{"compound": "Sc3TiNi4 intermetallic", "space_group": "No. 123", "system": "(110) surface", "method": "the study of adsorption in HSE06 (starting from r2SCAN's structures)", "ΔE_O* (HSE06) [eV]": -2.474}
{"compound": "La3BiSe6", "space_group": "Pnnm", "method": "r2SCAN+rVV10", "K0 [GPa]": 64}
{"compound": "Pb2GeS4", "space_group": "P21/c", "method": "HSE06 hybrid DFT", "calculated bandgap [eV]": 2.81, "experiment": "band gap = 2.29 eV (α, monoclinic)"}
{"compound": "Fe2CuGe2 (iron copper germanide)", "space_group": "No. 51", "system": "(010) surface", "method": "r2SCAN meta-GGA", "WF [eV]": 4.75}
{"compound": "beta-VTeO4(100) slab", "space_group": "No. 14", "method": "r2SCAN meta-GGA", "specific surface energy [J m-2]": 0.35}
{"compound": "ScNbNi6 intermetallic", "space_group": "No. 194", "method": "r2SCAN meta-GGA", "cell volume per atom [Å^3/atom]": 12.2}
{"compound": "CIF3", "space_group": "No. 64", "method": "a fit to the RPA's screening (on r2SCAN's bands)", "range-separation parameter [Å⁻¹]": 1.25}
{"compound": "La3GaO6", "space_group": "Cmc21", "system": "interstitial Na", "method": "r2SCAN, against HSE06's band edges", "EC − ED [eV]": 1.36, "acceptor CTL w.r.t. VBM [eV]": 4.12, "depth of the deepest CTL from the closest band edge [eV]": 1.36}
{"compound": "Ag2MgGeSe4", "space_group": "No. 82", "method": "r2SCAN meta-GGA", "mass per unit volume [g/cm^3]": 5.05, "energy above the convex hull of competing phases [meV per atom]": 11, "energy of cohesion [eV per atom]": 3.23}
{"compound": "Sc5HfN4 (scandium hafnium nitride)", "space_group": "No. 12", "system": "F_i defect", "method": "r2SCAN meta-GGA", "interstitial fluorine binding energy [eV]": 5.35, "partial atomic volume of a single added F atom [Å^3]": -0.2, "net cell magnetic moment change ΔM for one added F atom [μB]": 0.00}
{"compound": "MgV3O7 (magnesium vanadium oxide)", "space_group": "No. 62", "method": "r2SCAN+U", "cell volume per atom [Å^3/atom]": 12.0}
{"compound": "Y16Rh15Sn intermetallic", "space_group": "No. 225", "method": "r2SCAN meta-GGA", "cell volume per atom [Å^3/atom]": 20.4}
{"compound": "WSn intermetallic", "space_group": "No. 198", "method": "r2SCAN, harmonic", "lowest optical phonon frequency ω_opt(Γ) in r2SCAN (< 0 if imaginary) [cm⁻¹]": 51, "maximum Γ-point phonon frequency ω_max (r²SCAN, no non-analytic term correction) [cm⁻¹]": 241, "lowest cell-doubling phonon frequency (r2SCAN, negative if imaginary) [cm⁻¹]": -35, "max. imag. phonon freq. (r2SCAN, listed as negative, 0 if none) [cm⁻¹]": -35, "upper limit of the r2SCAN phonon spectrum [cm⁻¹]": 241}
{"compound": "In3AlAs4", "space_group": "P-43m", "system": "(210) surface", "method": "r2SCAN+rVV10", "specific surface energy [J m-2]": 0.98}
{"compound": "Cs2Pd3Se4 (cesium palladium selenide)", "space_group": "No. 69", "system": "neutral V_Pd defect", "method": "r2SCAN+rVV10", "vacancy-induced change in total magnetic moment [μB]": 2}
{"compound": "Nb2Se2S", "space_group": "No. 11", "method": "r2SCAN+rVV10", "mass per unit volume [g/cm^3]": 6.47, "energy above the convex hull of competing phases [meV per atom]": 85, "energy of cohesion [eV per atom]": 5.45, "DOS at EF [per eV per atom]": 0.41}
{"compound": "Cr2VO8 (chromium vanadium oxide)", "space_group": "No. 12", "method": "r2SCAN+rVV10", "cell volume per atom [Å^3/atom]": 12.7}
{"compound": "Li4Ni3Sn(PO4)4(010) slab", "space_group": "No. 6", "method": "r2SCAN+U+rVV10", "remark": "from the mean of two faces 0.5 eV apart; a learned potential puts a cut that couldn't be used 0.31 J/m² lower", "electron affinity Eea calculated with a semilocal XC functional [eV]": 3.14, "ionization potential (semilocal DFT) [eV]": 5.34}
{"compound": "Hf2Ni6Pt intermetallic", "space_group": "No. 12", "system": "(100) surface, no spin", "method": "r2SCAN meta-GGA", "specific surface energy [J m-2]": 2.25}
{"compound": "(C5H9N4)(CH3O3S)·H2O", "space_group": "No. 2", "method": "r2SCAN+rVV10", "cell volume per atom [Å^3/atom]": 9.3}
{"compound": "LuWO4 (lutetium tungsten oxide)", "space_group": "No. 13", "system": "(010) surface, on: anion, u: W 1.5", "method": "r2SCAN+U with 1.5 eV on W", "energy of adsorption Ead of H bound to an anion [eV]": 0.11}
{"compound": "TbY2Ni intermetallic", "space_group": "No. 62", "method": "r2SCAN meta-GGA", "formation energy per atom [eV per atom]": -0.22}
{"compound": "ScWSi", "space_group": "Pnma", "system": "(101) surface, slab: large", "method": "BEEF-vdW, on RPBE's structures", "BEEF-vdW carbon adsorption energy E_ads [eV]": 0.96, "BEEF-vdW oxygen adsorption energy E_ads [eV]": -3.17, "difference in adsorption energies ΔE_ads(C) − ΔE_ads(O) at the BEEF-vdW level [eV]": 4.12}
{"compound": "ordered MgSe0.2S0.8", "space_group": "No. 166", "method": "r2SCAN meta-GGA", "K0 [GPa]": 77}
{"compound": "Pt7B3 (platinum boride)", "space_group": "No. 186", "method": "r2SCAN meta-GGA", "total magnetic moment per atom [μB per atom]": 0.00}
{"compound": "Pb2Se5 (lead selenide)", "space_group": "No. 1", "system": "S_i defect", "method": "r2SCAN+rVV10, against HSE06's band edges", "acceptor CTL w.r.t. VBM [eV]": 0.33, "depth of the deepest CTL from the closest band edge [eV]": 0.33}
{"compound": "cubic perovskite SrNbO3", "method": "r2SCAN meta-GGA", "elastic shear modulus [GPa]": 90, "Young modulus [GPa]": 234}
{"compound": "Cd2ZnTe3 (cadmium zinc telluride)", "space_group": "No. 9", "method": "r2SCAN meta-GGA", "formation energy per atom [eV per atom]": -0.56}
{"compound": "KNa2GdBr6 (potassium sodium gadolinium bromide)", "space_group": "No. 146", "method": "an estimate of Ce³⁺'s light (PBEsol ΔSCF and a learned potential's force constants)", "estimated Stokes shift for trivalent cerium [eV]": 0.12, "est. emission FWHM per band (Ce³⁺ doublet, 300 K) [meV]": 134}
{"compound": "BaVO3", "space_group": "P-3m1", "method": "r2SCAN meta-GGA", "total magnetic moment per atom [μB per atom]": 0.00}
{"compound": "HoGeSi", "space_group": "No. 63", "method": "DFT-LDA", "remark": "4f moments left out", "total magnetic moment per atom [μB per atom]": 0.00}
{"compound": "Zn3Ta2O8 (zinc tantalum oxide)", "space_group": "No. 15", "method": "r2SCAN+rVV10", "cell volume per atom [Å^3/atom]": 12.1, "experiment": "volume = 12.26 Å³/atom (diffraction)"}